[PBE] orthorhombic tridymite (SiO₂) (space group C222₁), +0.8% axial strain in the [100] direction: maximum first-shell bond length around oxygen = 1.626 angstrom, mean transverse strain ε_trans = 0.091 %
[r2SCAN] Ti₄AlN₃ (space group P6₃/mmc): V/N = 11.2 Å³/atom; vs experiment: volume 11.33 Å³/atom (diffraction)
[LDA] Mo₂SeTe₃ (space group P3m1), (0001) biaxial strain, ε = -0.75%: directional harmonic mean hole mass ⟨1/mh*⟩⁻¹ = 2.081 m₀
[SevenNet-0 (machine-learned potential)] HfSiO4 (space group Ima2), +1% uniaxial strain along [100], other dimensions held: strain-induced change in total energy = 0.793 meV/atom, axial stress under uniaxial loading (tensile positive) = 0.997 GPa